{"formula": "SrNb2O6 (strontium metaniobate)", "sg": "P4/mmm", "case": "under biaxial strain of +0.75% in the (001) plane", "xc": "DFT (PBEsol)", "strain normal to the (001) plane [%]": -0.395}
{"formula": "WMoS4", "case": "2D form, in-plane εxx = εyy = +1%", "xc": "DFT (PBEsol)", "mean distance to the nearest neighbour [Å]": 2.400, "height between the outermost atoms [Å]": 3.105, "shortest distance from W to its first shell of neighbours [Å]": 2.397, "longest distance from W to its first shell of neighbours [Å]": 2.404}
{"formula": "SnPb5C4Ge2", "sg": "P3m1", "xc": "MACE-MPA-0 (machine-learned potential)", "volume [Å³ per atom]": 22}
{"formula": "InGaSb2", "sg": "P3m1", "case": "-2% biaxial strain in the (0001) plane", "xc": "DFT (PBEsol)", "energy relative to the unstrained cell [meV/atom]": 8.229, "mean in-plane stress, positive in tension [GPa]": -2.122}
{"formula": "TiGe", "sg": "F-43m", "case": "with the lattice vectors of PbGe", "xc": "revTPSS", "remark": "without LO-TO splitting", "highest zone-center phonon frequency [cm⁻¹]": 162}
{"formula": "VSn2", "sg": "P6222", "xc": "DFT (PBEsol)", "formation energy [eV per atom]": 0.1}
{"formula": "Cs2Pb2Br3I3", "sg": "Cmmm", "xc": "DFT (PBEsol)", "hole mass (harmonic mean over directions) [m_e]": 0.150, "shear modulus (Hill average) [GPa]": 7.10, "Young's modulus (Hill average) [GPa]": 18.81, "Poisson's ratio (Hill average)": 0.325, "longitudinal speed of sound in a polycrystal [km/s]": 2.383}
{"formula": "ReNiGe", "sg": "F-43m", "xc": "rSCAN", "net magnetic moment [μB per atom]": 0.9}
{"formula": "α-PbO2-type germanium dioxide", "xc": "DFT (PBEsol)", "remark": "without LO-TO splitting", "highest zone-center phonon frequency [cm⁻¹]": 784, "experimental value": "GeO2 (rutile-type, P42/mnm): highest zone-centre phonon = 873 cm⁻¹ (300 K, micro-Raman spectroscopy)"}
{"formula": "In4AlGaS6", "case": "2D form, with the lattice vectors of In4AlGaSe6", "xc": "HSE06@PBE", "remark": "doubtful", "electron affinity [eV]": 4.5}
{"formula": "GeSe (germanium selenide)", "case": "2D form, in-plane uniaxial ε = +1.6%, ⊥ shortest lattice translation, other dimensions kept constant", "xc": "HSE06@PBE", "computed band gap [eV]": 2.9}
{"formula": "tiemannite (mercury selenide)", "case": "+2.4% equibiaxial strain in (111), other strain components zero", "xc": "DFT (PBEsol)", "lowest optical phonon at the zone centre (negative if imaginary) [cm⁻¹]": 112.0}
{"formula": "Ba2SrVO5", "sg": "I4/mcm", "xc": "PBE+U", "lattice constant a [Å]": 7.260, "lattice constant c [Å]": 11.80}
{"formula": "Li4TeSeO8", "sg": "Amm2", "case": "+3% equibiaxial strain in (001), other strain components zero", "xc": "DFT (PBEsol)", "mean distance to the nearest neighbour [Å]": 1.826, "shortest distance from Se to its first shell of neighbours [Å]": 1.669, "longest distance from Se to its first shell of neighbours [Å]": 1.680}
{"formula": "CoNi2Sn6", "sg": "P-3m1", "xc": "DFT (PBE)", "volume [Å³ per atom]": 21}
{"formula": "Ba2SrPBi", "sg": "P4/mmm", "xc": "MACE-MPA-0 (machine-learned potential)", "shear modulus (Hill average) [GPa]": 13.38, "Young's modulus (Hill average) [GPa]": 34.93, "elastic constant C11 [GPa]": 48.53, "elastic constant C12 [GPa]": 16.71, "elastic constant C13 [GPa]": 19.88, "elastic constant C33 [GPa]": 61.51}
{"formula": "ZrReS4", "sg": "P-6m2", "case": "at 2 GPa", "xc": "DFT (PBE)", "computed band gap [eV]": 0.0}
{"formula": "TaPtTe4", "sg": "P2/m", "xc": "r²SCAN+rVV10", "remark": "doubtful: it includes the strain energy of another functional's geometry", "formation energy [eV per atom]": -0.3}
{"formula": "Th2As2SeS", "sg": "P21/m", "case": "external pressure of 3 GPa", "xc": "r2SCAN meta-GGA", "computed band gap [eV]": 0.0}
{"formula": "MnO2 (manganese dioxide)", "sg": "Pnnm", "case": "+3% uniaxial deformation along [001]", "xc": "DFT (PBEsol)", "lattice constant a [Å]": 4.272, "lattice constant b [Å]": 4.397, "lattice constant c [Å]": 2.917, "density [g/cm³]": 5.269, "mean distance to the nearest neighbour [Å]": 1.873, "shortest distance from O to its first shell of neighbours [Å]": 1.873, "experimental value": "unstrained MnO2 (pyrolusite, rutile type, P42/mnm): density = 5.234 g/cm³ (298 K, X-ray density)"}
{"formula": "W5MoN6", "sg": "Pmm2", "case": "+1.5% shear strain between [010] and [001]", "xc": "DFT (PBE)", "mean distance to the nearest neighbour [Å]": 2.165, "shortest distance from Mo to its first shell of neighbours [Å]": 2.224, "longest distance from Mo to its first shell of neighbours [Å]": 2.395}
{"formula": "Sn2Si3C4Ge", "sg": "R3m", "xc": "optB88-vdW", "volume [Å³ per atom]": 15}
{"formula": "Cd3Ga2O6", "sg": "R3m", "xc": "DFT-LDA", "formation energy [eV per atom]": -1.7}
{"formula": "wurtzite CdSe", "sg": "P63mc", "xc": "HSE06 hybrid DFT", "computed smallest direct gap [eV]": 1.635, "experimental value": "band gap = 1.74 eV (α, 298 K)"}
{"formula": "Rb4LiF5", "sg": "R-3m", "xc": "SevenNet-0 (machine-learned potential)", "lowest optical phonon at the zone centre (negative if imaginary) [cm⁻¹]": -248.9}
{"formula": "MgZnW2O8", "sg": "P2", "xc": "PET-OMAD-S (machine-learned potential)", "remark": "without LO-TO splitting", "highest zone-center phonon frequency [cm⁻¹]": 887}
{"formula": "Ga5SbP6", "sg": "P3m1", "xc": "DFT (PBEsol)", "density of states within about 0.4 eV of the Fermi level [states/eV per atom]": 0.260}
{"formula": "corundum-type Mg4Ta2O9", "xc": "SevenNet-0 (machine-learned potential)", "volume [Å³ per atom]": 11, "experimental value": "volume = 10.82 Å³/atom (diffraction)"}
{"formula": "Ga3AlN4", "sg": "Cmmm", "case": "with the lattice vectors of Sc3AlN4", "xc": "r2SCAN meta-GGA", "lowest optical phonon at the zone centre (negative if imaginary) [cm⁻¹]": -152.1}
{"formula": "CuSO3", "sg": "P21/m", "xc": "PBE+D3(BJ)", "volume [Å³ per atom]": 12}
{"formula": "CdHgSe2", "sg": "P3m1", "xc": "PET-MAD-S 1.6 (machine-learned potential)", "remark": "without LO-TO splitting", "highest zone-center phonon frequency [cm⁻¹]": 180}
{"formula": "HgPb2Sn", "sg": "Cm", "case": "external pressure of 6 GPa", "xc": "DFT (PBEsol)", "lattice constant a [Å]": 5.893, "lattice constant b [Å]": 3.274, "lattice constant c [Å]": 10.46, "density [g/cm³]": 12.19, "mean distance to the nearest neighbour [Å]": 3.089, "shortest distance from Pb to its first shell of neighbours [Å]": 3.100}